First-principles data

PET-OMat-S (machine-learned potential) predicts that AcCl3 (P63/m) has a V/N of 30 Å³ per atom. Measurements on it find a volume of 28.74 Å³/atom (diffraction). PET-MAD-S 1.6 (machine-learned potential) gives Ba2PbSnO6 (P4/mmm) (-2.25% biaxial strain in the (001) plane, other dimensions held) an energy relative to the unstrained structure of 17.14 meV per atom and a mean in-plane stress σ_∥ (positive = tensile) of -8.604 GPa.